First-principles data

## AgO4I (space group I-42m)
PBE+D3(BJ) results
cell volume per atom: 16.4 Å3/atom
lab value: AgO4I (I41/a): volume = 14.51 Å³/atom (diffraction)

## HfZrTiS6 (space group R3)
DFT (LDA) results
cell volume per atom: 19.7 Å3/atom

## Al2O3 (space group R-3), biaxial ε_∥ = -3%, (0001) plane
DFT-PBEsol results
total energy per atom referenced to zero strain: 28.64 meV atom⁻¹
mean in-plane stress σ_∥ (positive = tensile): -17.70 GPa

## Ba4HfSnPb2O12 (space group P4/mmm)
DFT-PBEsol results
density: 8.063 g cm⁻³
average nearest-neighbor distance ⟨d_NN⟩: 2.255 Å
length of lattice vector a: 5.956 Å
lattice parameter c: 8.435 Å
mean Pb-site bond distance (CN = 6): 2.129 Å

## Er4Ni2B5 (space group Pmm2)
DFT-PBE results
ΔE_f: -0.23 eV per atom

## MoSTe (space group R3m), +1% strain applied along the [1-100] axis
r2SCAN+D3(BJ) results
lowest ω_opt(Γ) (< 0 if imaginary): 164.6 cm-1

## CaWO3 (space group Pm-3m)
DFT-PBEsol results
Hill-averaged Poisson ratio: 0.392
isotropic aggregate V_P: 6.169 km s⁻¹
transverse wave speed c_T in a polycrystalline solid: 2.596 km s⁻¹
Debye temperature from elastic wave velocities: 379.7 K

## In2Ga3AlP6 (space group Cm), at 6 GPa
DFT (LDA) results
cell volume per atom: 18.3 Å3/atom

## TaNbW2O8 (space group Cmm2), -2% biaxial strain in the (010) plane
DFT-r2SCAN results
length of lattice vector a: 6.831 Å
unit cell dimension b: 7.039 Å
lattice parameter c: 5.576 Å
density: 9.533 g cm⁻³
average nearest-neighbor distance ⟨d_NN⟩: 1.973 Å
minimum first-shell distance around O: 1.890 Å

## InGaNAs (space group Pmm2)
PET-OMat-S (machine-learned potential) results
ΔE_f: -0.01 eV per atom

## Mn (space group Im-3m)
DFT-PBE results
net magnetization: 0.80 Bohr magnetons per atom

## ordered WGe0.25Si1.75 (space group Pm), biaxial ε_∥ = +1.6%, (001) plane
DFT-r2SCAN results
electronic density of states near the Fermi level (within about 0.4 eV): 0.125 states/eV per atom

## SnSeTe, atomically thin sheet, lattice parameters set to MoSeTe values
DFT-HSE06 results
remark: doubtful: this k-mesh is coarse for a metal
E_vac − E_F: 5.82 eV

## ordered In0.5Ga0.5As0.5Sb0.5 (space group R3m), biaxial ε_∥ = -3%, (0001) plane
DFT-PBE results
length of lattice vector a: 4.254 Å
lattice parameter c: 22.07 Å
density: 5.490 g cm⁻³
average nearest-neighbor distance ⟨d_NN⟩: 2.622 Å
minimum first-shell distance around As: 2.568 Å
maximum distance from As to its first-shell neighbors: 2.664 Å

## Pb3C2Ge (space group P3m1)
MACE-MPA-0 (machine-learned potential) results
shear modulus (VRH average): 16.51 GPa
VRH Young's modulus: 44.92 GPa
elastic modulus C11: 76.10 GPa
elastic modulus C12: 33.98 GPa
elastic modulus C13: 46.48 GPa
elastic modulus C33: 80.52 GPa

## LiBaTiH6 (space group F-43m)
DFT (LDA) results
electronic density of states near the Fermi level (within about 0.2 eV): 0.701 states/eV per atom
spin polarization P close to the Fermi level: 99.94 %
maximum atom-resolved spin moment: 0.754 Bohr magnetons